Experiment gives GaS (P63/mmc) a volume of 21.57 Å³/atom (diffraction). Calculations on GaS in Fm-3m with r2SCAN yield an atomic volume of 18 Å^3/atom. Calculations on InSbSe2Te in P3m1 with vdW-DF3-opt2 yield an atomic volume of 28 Å^3/atom. In experiments on SnPbO3 (Fd-3m), the volume is 15.39 Å³/atom (diffraction). Calculations on SnPbO3 in R-3 with SevenNet-l3i5 (machine-learned potential) yield an atomic volume of 17 Å^3/atom. As measured, unstrained ReSTe (F-43m) has a volume of 21.19 Å³/atom (diffraction). With PET-OMat-S (machine-learned potential), we obtain for ReSTe in F-43m (+2% biaxial strain in the (111) plane) an atomic volume of 22 Å^3/atom. With BEEF-vdW, we obtain for Si4CSn3 in Cm (1 GPa) an atomic volume of 22 Å^3/atom. As measured, Ga2O3 (C2/m) has a volume of 10.44 Å³/atom (273 K, diffraction). Calculations on Ga2O3 in Pnma with PET-MAD-S 1.6 (machine-learned potential) yield an atomic volume of 12 Å^3/atom. With PBEsol, we obtain for Hf4Al3 in P6/mmm (+4.5% biaxial strain in the (0001) plane) an atomic volume of 20 Å^3/atom. With r2SCAN+rVV10, we obtain for CTe2 in Pa-3 an atomic volume of 35 Å^3/atom. Calculations on PbSrGe2O6 in Fm-3m with r2SCAN yield an atomic volume of 11 Å^3/atom. Calculations on Sc4InB2N7 in R-3m (at 4.5 GPa) with r2SCAN yield an atomic volume of 10 Å^3/atom. Calculations on Sn3Ge2Si7 in P3m1 ((11-20)-plane biaxial strain: +1%) with PBEsol yield an atomic volume of 24 Å^3/atom. Calculations on Al8N2P4SbAs in Amm2 (ε_[001] = -2.25%, uniaxial) with PET-OMat-S (machine-learned potential) yield an atomic volume of 19 Å^3/atom. Calculations on NiCoTa in Cmcm with MACE-MPA-0 (machine-learned potential) yield an atomic volume of 13 Å^3/atom. With r2SCAN, we obtain for Fe4NiGa2 in R-3m an atomic volume of 12 Å^3/atom. With LDA, we obtain for ZnCd2S3 in P3m1 an atomic volume of 22 Å^3/atom. Calculations on PbY2C in P6_3/mmc with r2SCAN yield an atomic volume of 23 Å^3/atom. With rev-vdW-DF2, we obtain for ReMoS4 in P-6m2 an atomic volume of 18 Å^3/atom. Calculations on Zr3TiPt4Pd8 in I4/mmm with EAM (force field) yield an atomic volume of 17 Å^3/atom. Calculations on ordered Hf0.5Ti0.5WSi2 in Pmmm with PET-OMat-S (machine-learned potential) yield an atomic volume of 15 Å^3/atom. In experiments on V3Sb (Pm-3n), the volume is 15.07 Å³/atom (diffraction). Calculations on V3Sb in Cmcm with r2SCAN yield an atomic volume of 15 Å^3/atom. Calculations on V6GeGa in Pm-3 (at 6 GPa) with AM05 (remark: doubtful) yield an atomic volume of 13 Å^3/atom. Experiment gives GaP (F-43m) a volume of 20.24 Å³/atom (diffraction). Calculations on B1 GaP with PET-OMAD-S (machine-learned potential) yield an atomic volume of 16 Å^3/atom. With LDA, we obtain for ZrNbC2 in P4/mmm an atomic volume of 12 Å^3/atom. With BEEF-vdW, we obtain for MgSrSb in I4/mmm an atomic volume of 30 Å^3/atom. Calculations on ordered GaSe0.625S0.375 in P3m1 (2 GPa) with MACE-MPA-0+D3(BJ) (machine-learned potential) yield an atomic volume of 23 Å^3/atom. Calculations on PbIn4Au2 in I4mm with r2SCAN yield an atomic volume of 24 Å^3/atom. With PET-MAD-S 1.6 (machine-learned potential), we obtain for ordered Hf0.25Ti0.75Se2 in C2/m ((001)-plane biaxial strain: +1.5%) an atomic volume of 23 Å^3/atom. With TM, we obtain for ZnHg2Sb2 in P3m1 ((0001)-plane biaxial strain: -1%) an atomic volume of 25 Å^3/atom. Calculations on SrScAlSe4 in P4/nbm with HSE06 yield an atomic volume of 29 Å^3/atom. Calculations on NaBe4As2P in C2/m with PBEsol (remark: doubtful: it relaxed to a cell whose proportions differ from the given one's by over 8%) yield an atomic volume of 15 Å^3/atom. Calculations on VMg4O5 in I4/m (ferromagnetic alignment) with r2SCAN-L yield an atomic volume of 9 Å^3/atom. With MACE-MPA-0 (machine-learned potential), we obtain for 2H-Si0.5Ge0.5 an atomic volume of 22 Å^3/atom.